cubic ZnSe was studied in PBE0@PBE, where its theoretical lowest direct band-gap energy E_dir equals 3.126 eV. Experiment gives it a band gap of 2.7 eV (zincblende, 298 K).
Within DFT-HSE06, hexagonal diamond Si in P63/mmc (uniaxial strain ∥ [11-20]: +2.4%, transverse dimensions constant) is found to have a theoretical lowest direct band-gap energy E_dir of 1.400 eV. Experimentally, unstrained Si (Fd-3m) has a smallest direct gap of 3.4 eV (298 K, at Γ).
Within DFT-HSE06, 8H-SiC in P63mc (P63mc starting geometry (form 2)) is found to have a theoretical lowest direct band-gap energy E_dir of 3.895 eV. In the lab, SiC (3C, F-43m) shows a smallest direct gap of 6.0 eV (298 K).
Within DFT-HSE06, brucite MgH2O2 in P-3m1 (under uniaxial strain of -1% in the [11-20] direction) is found to have a theoretical lowest direct band-gap energy E_dir of 6.419 eV.
Within GW (G0W0@PBE), zinc-blende GaP in F-43m (+1.6% biaxial strain in the (001) plane) is found to have a theoretical lowest direct band-gap energy E_dir of 2.512 eV. Experimentally, unstrained GaP (F-43m) has a smallest direct gap of 2.77 eV (298 K, spectroscopic ellipsometry).
half-Heusler LiZnP (under uniaxial strain of -0.5% in the [001] direction) was studied in PBE0, where its theoretical lowest direct band-gap energy E_dir equals 3.122 eV.
Within DFT-r2SCAN, rhombohedral perovskite KO3Nb is found to have a theoretical lowest direct band-gap energy E_dir of 3.478 eV.
rock-salt SrS in Fm-3m (under uniaxial strain of +1.2% in the [111] direction) was studied in B3LYP, where its theoretical lowest direct band-gap energy E_dir equals 4.768 eV. When unstrained SrS (NaCl structure, Fm-3m) is measured, the smallest direct gap is 4.83 eV (2 K, at X).
Within WC, ZnGeN2 in R-3m (-3.6% biaxial strain in the (0001) plane, other dimensions held) is found to have a theoretical lowest direct band-gap energy E_dir of 1.317 eV. Measurements on unstrained ZnGeN2 (orthorhombic, Pna21) find a band gap of 3.3 eV.
Within DFT-PBEsol, Mg2Si in Fm-3m ((001) in-plane biaxial strain of -0.8%) (remark: doubtful: the gap is so narrow that the bands may be crossed or inverted) is found to have a theoretical lowest direct band-gap energy E_dir of 1.932 eV. When unstrained Mg2Si (Fm-3m) is measured, the smallest direct gap is 2.17 eV.
SrAgTeF in P4/nmm was studied in DFT (LDA), where its theoretical lowest direct band-gap energy E_dir equals 1.329 eV.
CdS in P63/mmc was studied in HSEsol, where its theoretical lowest direct band-gap energy E_dir equals 1.662 eV. In experiments on CdS (wurtzite, P63mc), the band gap is 2.53 eV (300 K).
Within PBE0@PBE, CaCd2P2 in P-3m1 ((0001)-plane biaxial strain: +2.4%, cell clamped out of plane) is found to have a theoretical lowest direct band-gap energy E_dir of 2.025 eV. Experiment gives unstrained CaCd2P2 (P-3m1) a band gap of 1.58 eV (powder, photoluminescence).
Within PBE0@PBE, CdCN2 in R-3m is found to have a theoretical lowest direct band-gap energy E_dir of 4.375 eV.
c-BP was studied in DFT-PBEsol, where its theoretical lowest direct band-gap energy E_dir equals 3.381 eV. Experimentally, BP (F-43m) has a smallest direct gap of 4.25 eV (film, photo- and electroreflectance).
Within GLLB-SC, cubic Na2S ((001) in-plane biaxial strain of +2%) is found to have a theoretical lowest direct band-gap energy E_dir of 5.546 eV.